DFT results

When BaSnF4 (Amm2) is calculated with SG4 (remark: without LO-TO splitting), the highest-frequency Γ mode without LO–TO splitting is 336 cm^-1. Experimentally, BaSnF4 (P4/nmm) has a highest zone-centre phonon of 467 cm⁻¹ (powder, Raman at ambient pressure). We ran PET-OMat-S (machine-learned potential) on CaLa2Te3 (#164) (+3.6% shear strain between [0001] and [1-100]) and found that its lowest zone-center optical phonon frequency (negative if imaginary) is 64.92 cm^-1. When Ti4N3 (R-3m) is calculated with r²SCAN+SOC, the calculated bandgap is 0.0 eV. We ran GW (G0W0@HSE06) on Y3InS6 (R3) and found that its calculated E_g (direct) is 3.639 eV.